DFT results

## Gd₁₂Ta₃SbO₂₈ in C2/m, monoclinic
HSE06 results
computed band gap: 5.10 eV

## Mg12Zn11SiSe24 in Pm
HSEsol results
computed band-gap energy (incl. SOC): 1.32 eV
theoretical density: 4.19 g/cm^3
signed distance to the hull of all other phases (positive above): 73 meV per atom

## Co₂Ge in Pnma, orthorhombic
r2SCAN results
theoretical density: 9.30 g/cm^3
signed distance to the hull of all other phases (positive above): 83 meV per atom
cohesive energy: 4.43 eV atom⁻¹
density of states at the Fermi level: 0.58 per eV per atom
measured: Co2Ge (hexagonal, P63/mmc): density 8.91 g/cm³

## MnFe₈ in I4/mmm, tetragonal, (110) face
r2SCAN results
ΔE_O* (r2SCAN): -1.525 eV

## Ga4Sb3As in I-42m, (102) surface
RPBE results
remark: relaxed again to a volume 9% larger than its try's
adsorption energy of atomic hydrogen at the GGA-RPBE level: 0.74 eV

## Pd₅S₂ in C2/c, monoclinic, (100) face, slab: large
the study of adsorption in HSE06 (starting from r²SCAN's structures) results
O adsorption energy (HSE06): 1.86 eV

## CuBS₂ in I4̄2d, tetragonal
the study of doping limits (r²SCAN, against HSE06's band edges) results
p-type dopability limit above the valence band edge: -0.72 eV
n-type Fermi-level limit below EC: 1.49 eV
min(n-type doping limit below CBM, p-type doping limit above VBM): -0.72 eV

## CuHg₂BSe₄ in I4̄, tetragonal
r2SCAN results
bulk modulus: 67 GPa

## CuCdAlTe3 in Cm
r²SCAN+rVV10 results
theoretical density: 5.52 g/cm^3
signed distance to the hull of all other phases (positive above): 16 meV per atom
cohesive energy: 3.21 eV atom⁻¹

## BaYCuTe3 in Cmcm
r²SCAN+rVV10 results
remark: another defect is cheaper
E_form of the lowest-energy stoichiometric antisite pair: 2.08 eV

## monoclinic wolframite-type CuWO₄ in P2/c, monoclinic, double counting: following, kelvin: 600
r²SCAN+DMFT at 600 K results
smaller of the magnetic-ion shares of the valence and conduction band edge states in DMFT, taken as 0 when no gap exists or a wide band sets it: 55 %

## La₂Ni₃ in Cmce, orthorhombic
r²SCAN+rVV10 results
magnetic moment: 0.00 μ_B/atom

## U2Ru12Si7 in P-6
r2SCAN results
shear modulus: 92 GPa
Young's modulus: 242 GPa

## Ga₂AlN₃ in Cmc2₁, orthorhombic, (100) face
r²SCAN+rVV10 results
ionization potential (semilocal DFT): 6.28 eV
CBM depth below vacuum (semi-local functional): 3.09 eV

## TmIn₃ in Pm3̄m, cubic
r2SCAN results
volume: 23.9 Å^3/atom
measured: volume 22.10 Å³/atom (diffraction)

## Sc₃Ga₅O₁₂ in Ia3̄d, cubic, Cd_Sc center
r²SCAN, against HSE06's band edges results
acceptor ionization energy ΔEA from the valence band edge: 1.01 eV
ionization energy of the deepest defect level, measured from the nearer band edge: 1.01 eV

## Zr₄FeCo in I422, tetragonal, (110) face
RPBE results
adsorption energy of atomic nitrogen at the GGA-RPBE level: -2.05 eV

## Li₅Ni₃Mn₂O₁₀ in P1̄, triclinic
r²SCAN+U results
formation energy from the elements: -1.85 eV atom⁻¹

## Ba₈Pt₇HfTe₈O₄₈ in P312, trigonal
r²SCANh results
computed band gap: 3.61 eV

## SrSiN2 in P21/c
HSE06 results
formation energy from the elements: -1.24 eV atom⁻¹

## YAB (YAl3(BO3)4) in R32
r2SCAN results
theoretical density: 3.74 g/cm^3
signed distance to the hull of all other phases (positive above): -19 meV per atom
cohesive energy: 6.77 eV atom⁻¹
measured: density 3.7 g/cm³

## Na5AgGe2S7 in C2/c
DD-r²SCANH with spin-orbit coupling results
DD-r²SCANH direct–fundamental gap difference Eg,dir − Eg: 0.00 eV

## Y₄Si₃ in I4̄3d, cubic, Hᵢ center
r2SCAN results
H binding energy (one added atom): 0.01 eV
V(host + one H atom) − V(host): 2.9 Å^3
change in total magnetization of the cell upon insertion of one H atom: 0.00 μ_B

## Ag₂ZnSnTe₂S₂ in Fmm2, orthorhombic
r²SCAN+rVV10 results
theoretical density: 5.57 g/cm^3
signed distance to the hull of all other phases (positive above): 114 meV per atom
cohesive energy: 3.13 eV atom⁻¹
density of states at the Fermi level: 0.05 per eV per atom

## Ba₃Bi₄O₁₂ in Im3̄m, cubic
r2SCAN results
volume: 16.5 Å^3/atom

## ScSnO in P4/nmm, tetragonal, (101) face
PBEsol results
γ_surf: 0.84 J/m²

## Ru₂B₃ in P6₃/mmc, hexagonal, (101̄0) face
r2SCAN results
energy of adsorption of H₂O (r²SCAN meta-GGA): -0.73 eV
energy of adsorption of NH₃ (r²SCAN meta-GGA): -1.53 eV
r²SCAN relative adsorption energy ΔΔE_ads(H₂O − NH₃): 0.796 eV

## MgPd₅Si in P4/mmm, tetragonal
r2SCAN results
bulk modulus: 155 GPa

## RhGeTe in Pbca, orthorhombic
r²SCAN+rVV10 results
bulk modulus: 124 GPa

## Na₂Ba₆Nb₂O₉(PO₄)₂ in P3̄m1, trigonal
HSE06 results
computed smallest direct band-gap energy Eg,dir: 4.68 eV

## hexagonal CsMnF₃ in P6₃/mmc, hexagonal, neutral V_Mn center, Mn-rich
r²SCAN+U results
E_f: 4.48 eV

## CuPN₂ in I4̄2d, tetragonal
r²SCANh results
formation energy from the elements: -0.32 eV atom⁻¹